Formula	Space group	Case	Method	Remark	Calculated band gap [eV]	experiment
rhombohedral bismuth(III) telluride	-	-	r2SCAN+D3(BJ)	-	0.70	band gap 0.15 eV (0 K)
Ba₂LaRuO₆	R3̄, No. 148	-	PBE0	-	3.09	-
ordered ZrIrSi₀.₇₅Ge₀.₂₅	Pm, No. 6	-4.5% uniaxial strain along [100], other dimensions held	HSE	-	0.00	-
CrNb₂CN₂	I4/mmm, No. 139	-	HSE	-	0.00	-
IrBiS	P213	-	r²SCAN	-	0.96	-
GaAl4AsSb4	Imm2	-	optPBE-vdW	-	0.61	-
Ti2FeCo2	Immm	+2% uniaxial strain along [001], other dimensions held	GGA-PBEsol	-	0.00	-
MgZnSi2P4O16	C2/m	-	HSE	-	6.38	-
B11 TiAu	P4/nmm, No. 129	+1.6% uniaxial strain along [001]	vdW-DF	-	0.00	-
MgAg₂GeS₄	I4̄2m, No. 121	-	HSE	-	2.08	-
RbScSSe	R3m, No. 160	on the lattice of KScSSe	DD-PBE0	-	2.51	-
YSc₂InN₄	Pmmm, No. 47	-	GW (G0W0 from PBE)	-	1.65	-
ordered Zn₄Al₀.₅Ga₀.₅	C2/m, No. 12	-1% biaxial strain in the (001) plane	HSE	doubtful: it relaxed to a cell whose proportions differ from the given one's by over 8%	0.00	-
Sr2Ca3Ir2	C2/m	-	HSE	-	0.00	-
ordered In₀.₈Ga₀.₂N	I4̄m2, No. 119	-	WC	-	0.00	In0.8Ga0.2N (alloy, P63mc): band gap 0.98 eV (film, 10 K, photoluminescence)
KVCl₆	F4̄3m, No. 216	-	rSCAN	-	1.03	-
MgBe₃Ge₄P₈	C2, No. 5	-2.25% biaxial strain in the (001) plane, other dimensions held	HSE12	-	1.79	-
NaLi₂LuP₂	P3̄m1, No. 164	-	TASK	-	1.31	-
C₂₈H₁₆N₂	C2/c, No. 15	at 3 GPa	r2SCAN+D4	-	1.47	-
Ba₂IrNiZn₆	R3̄m, No. 166	-2% uniaxial strain along [1-100]	r²SCAN	-	0.00	-
Ta7Ru	Im-3m	-	HSE	-	0.00	-
Ga5As2Bi3	I-4m2	-	HSE	-	0.00	-
NbMo₃S₈	Imm2, No. 44	-	rVV10	-	0.00	-
SrPdSb₃	I4mm, No. 107	-	r2SCAN+rVV10+SOC	-	0.00	-
UWB₄	Cmmm, No. 65	+3% biaxial strain in the (001) plane, other dimensions held	HSE	-	0.00	-
ordered Sr₀.₅Ca₀.₅Sn₀.₅Ge₀.₅Se₂	P2/m, No. 10	-	HISS	doubtful: the cells may differ in a second way, such as a distortion that only some of them made, so their differences needn't come from the stated change	1.60	-
BiTeF	P3m1	-	rev-vdW-DF2	-	1.02	-
ordered Zn₀.₂₅Cd₀.₇₅S₀.₂₅Te₀.₇₅	P3m1, No. 156	-	PBE0	-	1.52	-
Ta₂AlC MAX phase	P6₃/mmc, No. 194	-	M11-L	-	0.00	band gap 0 eV (211 MAX phase, a metal, no gap)
C₂₂H₁₂N₂O₂S	P1̄, No. 2	at 1 GPa	DSH	-	2.06	-
In₂Al₂NAs₃	Cmmm, No. 65	-	HSE	-	0.00	-
Cd₃LaZr₂	P4/mmm, No. 123	on the lattice of Mg3LaZr2	HSE	-	0.00	-